r2SCAN+rVV10 gives Ag2GaTe3 in Cc (remark: without scattering by electrons; metallic, and in good metals electrons carry most of the heat; the lattice part leaves out scattering by electrons, so may be too high) a BTE-calculated LTC along the a axis at 300 K using r2SCAN of 1.65 W/m·K, a b-axis lattice thermal conductivity at 300 K from the Boltzmann transport equation with r2SCAN of 1.48 W/m·K, a lattice thermal conductivity along [001] at 300 K obtained by solving the BTE with r2SCAN force constants of 1.64 W/m·K, an average LTC at 300 K excluding isotope scattering, from r2SCAN Boltzmann transport calculations of 1.58 W/m·K and a highest principal lattice thermal conductivity (LTC) at 300 K from an r2SCAN phonon BTE calculation of 1.69 W/m·K.

r2SCAN, from the optical spectrum gives Bi12SbO20 in I23 a free-carrier plasma frequency ωp of 1.50 eV.

r²SCAN predicts that Mg(BF4)F in C2/c has a magnetization M of 0.00 μB/atom.

phonons alone in r2SCAN, at 300 K predicts that Nb3GaC2 in P63/mmc has an electronic mean free path ℓ at T = 300 K of 5.0 nm and an electron-phonon resistivity ρe-ph at T = 300 K of 63.87 uOhm cm.

OFR2 predicts that Mn3CoSi4 in R3 has a crystallographic density Dx of 6.33 g/cm³ and a DOS at EF of 0.15 per eV per atom.

r²SCAN gives a (201)-oriented Sm8Sb3O8 surface in C2/m an E_vac − EF of 2.51 eV.

the Boltzmann equation for a metal (on r2SCAN's electron-phonon coupling, with PBEsol's spin-orbit correction) predicts that ZrCuSn in Pnma has an electronic mean free path ℓ at T = 300 K from r²SCAN, with any spin–orbit coupling correction included of 7.0 nm, a resistivity due to phonon scattering at 300 K, calculated with the r2SCAN functional and any correction for spin-orbit interaction of 32.58 uOhm cm, a r2SCAN resistivity of a square wire of width 8 nm at 300 K, including any spin-orbit correction of 32.5 uOhm cm, a Drude relaxation time at 300 K (r2SCAN, with any spin-orbit correction) of 14.9 fs, an electrical resistivity anisotropy ratio (max/min) of 2.13 and an intrinsic (phonon-limited) resistivity along the easy transport direction at 300 K of 21.25 uOhm cm.

GGA-PBEsol gives HoTaC2 in R-3m (remark: 4f moments left out) a magnetization M of 0.00 μB/atom.

r2SCAN+rVV10 gives ScVTe2O8 in P21/c an elastic shear modulus of 35 GPa and an E-modulus of 85 GPa.

r2SCAN+rVV10 gives AgMg3Se4 in I-42m a spectral bandwidth of optical hyperbolicity of 0.22 eV, a chroma C* of 12, a L* of 36, a colour coordinate a* of 0.00, a b* of -12 and a lowest plasma energy Ep over electric-field directions of 0.98 eV.

r²SCAN predicts that Fe3Al2Si3 in P-1 has a magnetization M of 0.00 μB/atom.

HSE06+D3 predicts that Sr2Mg(BO3)2 in C2/m has an atomic volume of 11.0 Å³ per atom. In experiments on it, the volume is 11.35 Å³/atom (113 K, diffraction).

r2SCAN+rVV10 gives Bi3NbO8 in Pc a magnetization M of 0.00 μB/atom.

r²SCAN predicts that CaCdSeS in P3m1 has a crystallographic density Dx of 3.85 g/cm³, a ΔE vs. competing phases of 153 meV per atom and a cohesive energy per atom of 3.62 eV atom⁻¹.

HSE gives BeP2 in C2/c a formation energy of -0.41 eV atom⁻¹.

r²SCAN gives the (100) surface of Mn6AlSi in P4/mmm a specific surface energy of 1.98 J m-2.

r²SCAN predicts that SnIrSe in P21/c has a magnetization M of 0.00 μB/atom.

HSE06+D3 predicts that PbSnO3 in R-3 has a formation energy of -1.49 eV atom⁻¹.

r²SCAN predicts that rock-salt HfN in Fm-3m has a K0 of 284 GPa. In the lab, it shows a bulk modulus of 260 GPa.

an optimally tuned hybrid with spin-orbit coupling gives RbMgSbO4·6H2O in Pmn21 a theoretical E_gap of 7.14 eV.

r²SCAN predicts that Sc6GeSe5 in Pmmm has an atomic volume of 20.5 Å³ per atom.

r2SCAN+rVV10 predicts that Cu2ZnGeTe4 in I-42m has a crystallographic density Dx of 6.02 g/cm³, a ΔE vs. competing phases of 14 meV per atom, a cohesive energy per atom of 3.21 eV atom⁻¹ and a DOS at EF of 0.04 per eV per atom. Measurements on it find a density of 6.067 g/cm³ (stannite, 300 K, X-ray).

r2SCAN+rVV10 gives ZnGaSnSb3 in Imm2 (remark: only rough, in a semimetal) a ratio of the second-largest to the largest principal plasma energy of 0.74.

HSE gives Mg2SnSiP4 in I-4 a theoretical smallest direct band-gap energy Eg,dir of 2.33 eV, a crystallographic density Dx of 2.90 g/cm³ and a ΔE vs. competing phases of 5 meV per atom.